Simulation summary

r2SCAN+rVV10 gives tetragonal Mn3NbFe2 (P4/mmm, No. 123) a mean density of states in a window of roughly ±0.2 eV centred on EF of 1.027 states/eV per atom, a DOS spin polarization near EF of -61.13 % and a largest local magnetic moment (spin contribution) of 3.424 μB.

PET-OMAD-S (machine-learned potential) predicts that Cu2InGa4 (C2/m) (+3% biaxial strain in the (100) plane) has an E(ε) − E(0) of 6.631 meV/atom and a mean biaxial stress (tension positive) of 2.068 GPa.

r2SCAN predicts that L12 TaCo3 (-3% uniaxial strain along [111]) has a mean density of states in a window of roughly ±0.2 eV centred on EF of 0.711 states/eV per atom, a Fermi velocity averaged over the Fermi surface of 2.980 10⁵ m/s and a uniaxial normal stress (compression negative) of -14.69 GPa.

r2SCAN predicts that orthorhombic Zr4Ti2VBi (Amm2, No. 38) has a cell volume per atom of 21 Å³/atom.

PBEsol gives chalcopyrite CdSnAs2 (+1.5% biaxial strain in the (110) plane) a R at 589 nm of 37.71 %, a refractive index at 589 nm of 3.288, an extinction coefficient k at 589 nm of 1.651, a refractive index at 193 nm of 1.007 and an extinction coefficient k at 193 nm of 2.262. In the lab, unstrained CdSnAs2 (I-42d) shows a refractive index of 3.7 (experimental value quoted from a compilation).

LDA gives orthorhombic Cd3PbS3Se (Amm2, No. 38) (remark: doubtful: it includes the strain energy of another functional's geometry) a formation energy per atom of -0.5 eV/atom.

r2SCAN+rVV10+SOC predicts that monoclinic Sc2BiSbS6 (Cm, No. 8) (on the lattice of Sc2BiSbSe6) has an electron effective mass m* of 1.28 m_e.

GW (G₀W₀@r2SCAN) predicts that AsCl5 (C2/m) (at 1.5 GPa) has a theoretical Eg (direct) of 3.067 eV.

HSE06 predicts that B2 FeAl (+3% shear strain between [001] and [110]) has a theoretical E_gap of 0.0 eV. As measured, unstrained FeAl (Pm-3m) has a band gap of 0 eV (metallic, no gap).

MS-PBEl gives monoclinic Mg2Au3Ag4 (C2/m, No. 12) (at 10 GPa) a cell volume per atom of 16 Å³/atom.

PET-OMat-S (machine-learned potential) predicts that monoclinic HfTi2Pt4Sb4 (C2, No. 5) has a cell volume per atom of 22 Å³/atom.

HSE06+D3(BJ) predicts that cubic TeSe2 (Pa-3, No. 205) has a cell volume per atom of 25 Å³/atom.

r2SCAN predicts that tetragonal Ru2CoAl (P4/mmm, No. 123) has a mean density of states in a window of roughly ±0.2 eV centred on EF of 0.757 states/eV per atom, a Fermi velocity averaged over the Fermi surface of 3.632 10⁵ m/s, a DOS spin polarization near EF of -1.32 %, a polycrystalline shear modulus in the Voigt-Reuss-Hill approximation of 121.3 GPa, an aggregate Young's modulus Y (VRH) of 309.4 GPa and a c11 of 405.9 GPa.

r2SCAN gives orthorhombic CuAg5 (Cmmm, No. 65) a cell volume per atom of 16 Å³/atom.

PBEsol+D3 predicts that orthorhombic BaMgLa2O5 (Immm, No. 71) has a cell volume per atom of 15 Å³/atom.

SevenNet-0 (machine-learned potential) gives PdCo2Pt5Ni2 (P2/m) a cell volume per atom of 14 Å³/atom.

SevenNet-0 (machine-learned potential) gives hexagonal MnWC2 (P6_3/mmc, No. 194) (remark: without LO-TO splitting) a highest phonon wavenumber at q = 0 (without LO–TO splitting) of 679 cm^-1.

rev-vdW-DF2 predicts that tetragonal NbF5 (P4/n, No. 85) (at 3 GPa) has an electron effective mass m* of 2.67 m_e.

rev-vdW-DF2 gives trigonal S (P3_221, No. 154) (+4.5% biaxial strain in the (11-20) plane, other dimensions held) (remark: doubtful: it relaxed to a cell whose proportions differ from the given one's by over 8%) a theoretical Eg (direct) of 1.544 eV.

r2SCAN predicts that TlSe-type In0.5Ga0.5Te (-3% biaxial strain in the (100) plane, other dimensions held) has an E(ε) − E(0) of 12.68 meV/atom and a mean biaxial stress (tension positive) of -2.305 GPa.

mBJ predicts that monoclinic Ga2Al4P3As3 (Pm, No. 6) has an electron effective mass m* of 0.40 m_e.

PBEsol+DMFT gives FeCo4Pt (P6/mmm) a maximum dynamically screened moment of a d shell in the paramagnetic state of 2.286 μB and a max. d-shell μ_inst of 2.635 μB.

PBEsol gives Ag2HgSnS2Se2 (Fmm2) (remark: doubtful) an extinction coefficient k at 589 nm of 0.999.

r2SCAN+D3(BJ) predicts that monoclinic ordered InSe0.5S0.5 (Cm, No. 8) has a formation energy per atom of -0.7 eV/atom.